FeNbO4 (Cmmm) by PBEsol (remark: not the ground state) => volume 11.0 Å³/atom; vs experiment: FeNbO4 (P2/c): volume = 10.82 Å³/atom (diffraction)
Fr2Ga2Bi2O (C2/m) by HSE06 => volume 33.8 Å³/atom
ScIn2N3 (P3m1), -2% biaxial strain in the (0001) plane by PBEsol => volume 14.7 Å³/atom
Ca2HgZnS4 (R3m) by r²SCAN+D4 => mean electronic relative permittivity 4.963, long-wavelength refractive index (mean over directions) 2.228
Ga4AlP3As2 (R3m) by PET-MAD-S 1.6 (machine-learned potential) => shear modulus (Hill average) 44.97 GPa, Young's modulus (Hill average) 111.7 GPa, elastic constant C11 140.3 GPa, elastic constant C12 42.24 GPa, elastic constant C13 33.42 GPa, elastic constant C33 150.6 GPa
Li2Ba2ZrSe5 (C2/m) by PET-OMat-S (machine-learned potential) => bulk modulus 33 GPa
RbScZnCl6 (P312) by SevenNet-l3i5+D3(BJ) (machine-learned potential) => formation energy -1.90 eV/atom
Li4TiS4 (I-42m) by HSE06 => volume 20.5 Å³/atom